Within DFT-PBEsol, face-centered cubic cobalt is found to have a C12 of 195.9 GPa, a C44 of 166.6 GPa, a maximum local spin moment of 1.560 μB, a polycrystalline Poisson's ratio ν (Hill average) of 0.292, a polycrystalline longitudinal sound velocity of 6.481 km s⁻¹ and a transverse wave speed cT in a polycrystalline solid of 3.513 km s⁻¹. Experiment gives it a C12 of 160 GPa (298 K), a C44 of 92 GPa (298 K) and a Poisson's ratio of 0.337 (β (fcc), 298 K). Experiment gives Co (P63/mmc) a longitudinal speed of sound of 5.73 km/s (298 K). Experiment gives Co (cubic close-packed (fcc), nanocrystalline, Fm-3m) an ordered moment of 1.8 μB (film, 21.6 nm, for Co, 300 K, SQUID magnetometry). Experiment gives Co (hcp, P63/mmc) a transverse speed of sound of 3037 m/s (polycrystal).

FeNi₃B₂ [Fmm2] was studied in PET-OMat-S (machine-learned potential) (remark: not the ground state), where its V/N equals 8.8 A^3/atom.

MgZn₂S₂Se [P3m1] (-3% equibiaxial strain in (0001)) was studied in DFT-PBE (remark: without LO-TO splitting), where its top zone-centre optical mode equals 361 1/cm.

Within DFT-PBE, Er₂Mn₂Rh₃C₄ [Fmmm] is found to have a V/N of 12.1 A^3/atom.

Within DFT (r2SCAN), LuScFe₄O₈ [C2/m] (remark: not the ground state) is found to have a net spin moment of 1.29 μB/atom.

alpha′-CoFe was studied in DFT-PBE (remark: doubtful), where its density of states N(E) averaged over approximately EF ± 0.2 eV equals 0.719 states/eV per atom and its spin polarization around the Fermi energy equals -61.63 %.

Ti₄AlGeC₂ [P-6m2] was studied in PET-OMat-S (machine-learned potential), where its lowest optical phonon frequency at Γ (imaginary shown as negative) equals 99.11 1/cm.

Within DFT-PBE, Ir₃Si [Pm-3m] is found to have a formation enthalpy of -0.14 eV/atom. As measured, Ir3Si (I4/mcm) has a formation enthalpy of -0.398 eV/atom (298 K).

Within SCAN, Hf₂ZrRuN₄ [Pmmm] is found to have a density of states N(E) averaged over approximately EF ± 0.2 eV of 0.334 states/eV per atom.

GaAlPSb [Cm] was studied in DFT-PBE, where its direction-averaged hole mass mh (harmonic mean) equals 0.427 m0.

Within DFT-PBE, a freestanding sheet of CdSnO₂ (same cell size and shape as PbSnO₂) is found to have an E_vac − E_VBM of 4.38 eV.

CaAl2Si2-type BaCd₂As₂ [P-3m1] was studied in hybrid DFT (HSE06), where its computed minimum direct energy gap equals 0.874 eV. Experimentally, BaCd2As2 (P-3m1) has a band gap of 0.73 eV (powder, photoluminescence).

MgZn₂O₃ [P3m1] (-1% equibiaxial strain in (0001)) was studied in DFT-PBEsol, where its lowest optical phonon frequency at Γ (imaginary shown as negative) equals 53.53 1/cm.

Mg₃S₂Se [P-6m2] was studied in DFT-PBEsol, where its formation enthalpy equals -1.32 eV/atom.

Within DFT (LDA), MgHg₂S₂Se [P3m1] (P = 2 GPa) is found to have a computed band gap Eg of 0.00 eV.

SiGe5N8 [Pm] (-3% biaxial strain in the (010) plane, other dimensions held) was studied in DFT-PBEsol, where its direction-averaged in-plane stress σip (positive for tension) equals -15.28 GPa.

Within DFT (r2SCAN), TaMoN₂ [Pmm2] (remark: doubtful: it includes the strain energy of another functional's geometry) is found to have a formation enthalpy of -0.90 eV/atom.

Tl₅VO₅ [C2/m] was studied in DFT (r2SCAN), where its net spin moment equals 0.00 μB/atom.

Within DFT (r2SCAN), Sc3GaO6 [R3] (-3% biaxial strain in the (11-20) plane) is found to have an electron effective mass of 1.93 m0.

Within MACE-MPA-0 (machine-learned potential), NbTa2MoC4 [Cmm2] (remark: without LO-TO splitting) is found to have a top zone-centre optical mode of 547 1/cm.

In₂GeSiO₇ [C2/m] (C2/m-ordered, unlike-pair fraction 0%) was studied in PBE0@PBE, where its computed band gap Eg equals 4.87 eV.

Within DFT-PBE, MnNi₃Ge₂ [Pnma] is found to have an a of 6.109 Å, a lattice constant b of 3.559 Å and a c-axis lattice parameter of 13.99 Å.

Within DFT-PBE, niobium pentoxide [P2/m] (remark: doubtful: it includes the strain energy of another functional's geometry) is found to have a formation enthalpy of -2.69 eV/atom. As measured, it has a formation enthalpy of -1899.5 kJ/mol (α, 298 K).

CrMoN₂ [P-3m1] (same cell size and shape as NbMoN₂) was studied in DFT (r2SCAN), where its net spin moment equals 0.64 μB/atom.

Ti₃NbN₄ [I4/mmm] was studied in CHGNet 0.3.0 (machine-learned potential), where its V/N equals 10.0 A^3/atom.

A freestanding sheet of CdH₂O₂ was studied in hybrid DFT (HSE06), where its computed band gap Eg equals 3.70 eV.

Within PET-OMat-S (machine-learned potential), kesterite-type CZTS (-2.4% equibiaxial strain in (001)) is found to have a V/N of 19.9 A^3/atom. As measured, unstrained Cu2ZnSnS4 (I-4) has a volume of 20.02 Å³/atom (293 K, diffraction).

Within DFT-PBE, SnGeC₁₄ [P-4m2] is found to have a static relative permittivity of 7.9.

Within DFT-PBEsol, beta-silicon nitride (+0.75% equibiaxial strain in (11-20)) is found to have a direction-averaged hole mass mh (harmonic mean) of 1.002 m0, an energy relative to the unstrained structure of 1.649 meV per atom and a direction-averaged in-plane stress σip (positive for tension) of 3.471 GPa.

Within DFT-PBEsol, Ag2In2SeTe3 [P1] is found to have an a of 6.332 Å, a lattice constant b of 6.356 Å, a c-axis lattice parameter of 7.680 Å, a density ρ of 5.975 g/cm3 and a mean nearest-neighbor separation of 2.669 Å.

Within rev-vdW-DF2, Cd₄Se₃S [P-43m] is found to have a V/N of 28.7 A^3/atom.

PtTi [P4/mmm] (on the lattice of PtFe) was studied in DFT-PBE, where its computed band gap Eg equals 0.00 eV.